Computed values

Calculations on the (010) surface plane of SnCuNi2 [Ama2] (9.2 Å film) with r2SCAN+rVV10 (remark: doubtful: it includes the strain energy of another functional's geometry) yield an E_surf of 1.58 J m⁻².

Measurements on bulk Sn (Fd-3m) find a band gap of 0 eV (at an unstated temperature). With PBEsol, we obtain for the (001) surface plane of gray tin (Sn) (8.2 Å film, hydrogen-capped) a calculated smallest direct gap of 0.928 eV.

Calculations on a sheet of ZrSnS4 [P2/m] (1 layer) with r²SCAN (remark: doubtful: it includes the strain energy of another functional's geometry) yield an E_form of -1.08 eV per atom.

Calculations on a two-dimensional structure of Mo5Se7Te3 [Cm] (1 layer) with HSE06@PBE yield a calculated smallest direct gap of 1.953 eV.

With LDA, we obtain for a two-dimensional structure of ZrHfS2Se2 [Cm] (2 layers) a calculated energy band gap of 0.33 eV.

With LDA, we obtain for KLaTi2O6 [I-42m] a calculated smallest direct gap of 1.849 eV.

As measured, SiO2 (amorphous) has a mean surface energy of 0.259 J/m² (296 K, surface enthalpy, dried precipitated silica gel, heat of solution calorimetry). Calculations on the (001) surface plane of stishovite (SiO2) [P42/mnm] (5.4 Å film) with BKS (force field) yield an E_surf of 2.86 J m⁻².

Calculations on the (11-20) surface plane of Al2AsSb [P3m1] (6.3 Å film) with HSE06@PBE yield an ionization energy of 5.42 eV.

Calculations on Sr2ZrTiO6 [I4/m] with r2SCAN+D3(BJ) yield an atomic volume of 12.8 Å3/atom.

Calculations on V_{Sc}^0 (site 1 of 2) in AlSc3N4 [Pmmm] (under +0.75% of biaxial strain in the (100) plane ({110} on the underlying cubic axes), 32-atom cell, from the pure elements) with PET-OMat-S (machine-learned potential) yield a formation energy E_f of 9.09 eV.

Calculations on AlInO3 [R3c] with PBE yield a bulk modulus B0 of 168 GPa.

Calculations on MoWN2 [P-6m2] with r²SCAN yield a density of states within about 0.4 eV of the Fermi energy of 0.542 states/eV per atom.

Calculations on Cd_{Al} (6-fold site) in Al2YSc3N6 [C2] (1 in 6) with MACE-MPA-0+D3(BJ) (machine-learned potential) yield a substitution energy E_sub of 3.49 eV.

With LAK, we obtain for a two-dimensional structure of Ge2SSe a calculated largest spacing between adjacent energy levels near the Fermi level of 1.366 eV and a calculated occupied-unoccupied gap of 1.366 eV.

In experiments on B6As (R-3m), the band gap is 3.47 eV (0 K, photoluminescence at 8-294 K). With PBE+D3(BJ), we obtain for icosahedral boron arsenide (B6As) a calculated largest spacing between adjacent energy levels near the Fermi level of 2.689 eV and a calculated occupied-unoccupied gap of 2.689 eV.

Experiment gives bulk MgCl2 (R-3m) a band gap of 7.5 eV (estimated from Cl K X-ray emission and absorption spectra). With HSE06, we obtain for a sheet of α-MgCl2 [R-3m] (1 layer) a calculated energy band gap of 7.53 eV.

Calculations on the (11-20) surface of SrPbTe2 [R-3m] (9.4 Å film) with CHGNet 0.3.0 (machine-learned potential) yield an E_surf of 0.24 J m⁻².

Calculations on Hg_{Cd} in NaTl-type CdLi [Fd-3m] (12.5% Hg) with PBE yield a density of states within about 0.4 eV of the Fermi energy of 0.296 states/eV per atom.

Calculations on a two-dimensional structure of NiO8ICl [R3] (1 layer) with LDA (remark: doubtful) yield an ionization energy of 7.92 eV.

With LDA, we obtain for the (010) surface plane of WHfO4 [Cmmm] (7.0 Å film) a workfunction of 3.97 eV.

Calculations on the (11-20) surface plane of δ′-NbN [P63/mmc] (10.4 Å film) with PBEsol (remark: doubtful: it includes the strain energy of another functional's geometry) yield an E_surf of 2.90 J m⁻².

Calculations on a two-dimensional structure of ZrHfSeS3O2 with PBE (remark: doubtful) yield a CBM depth below vacuum of 4.05 eV.

With r²SCAN, we obtain for GaAl2PAs2 [P1] a harmonic mean of the directional hole effective masses of 0.255 m0.

Calculations on a neutral Fe vacancy in FeCo6Pt [P4/mmm] (32-atom cell, from the pure elements) with PBEsol yield a formation energy E_f of 2.16 eV.

Calculations on Sb_{W} (site 2 of 2) in HfW3S8 [P-6m2] (1 in 9) with PET-OMat-S (machine-learned potential) (remark: doubtful: it includes the strain energy of another functional's geometry) yield a substitution energy E_sub of 4.41 eV.

With PBE, we obtain for the (110) surface of AuPt [P4/mmm] (5.9 Å film) a workfunction of 5.62 eV.

With PET-OMat-S (machine-learned potential), we obtain for the (111) surface plane of L12 PtNi3 (6.3 Å film) an E_surf of 1.85 J m⁻².

Calculations on a neutral Se vacancy in ZrOSe [P4/nmm] (24-atom cell, from the pure elements) with PET-OMat-S (machine-learned potential) yield a formation energy E_f of 2.55 eV.

With r²SCAN, we obtain for the (110) surface of Nb2TaCN2 [I4mm] (8.8 Å film) a workfunction of 3.25 eV.

With WC, we obtain for CdSr [Pm-3m] a density of states within about 0.4 eV of the Fermi energy of 0.660 states/eV per atom.

With PBE+D3(BJ), we obtain for cubic perovskite BiKO3 a bulk modulus B0 of 84 GPa.

Calculations on AlInSe3 [Cc] with PBEsol yield an In–neighbour distance averaged over the 4 closest atoms of 2.610 Å.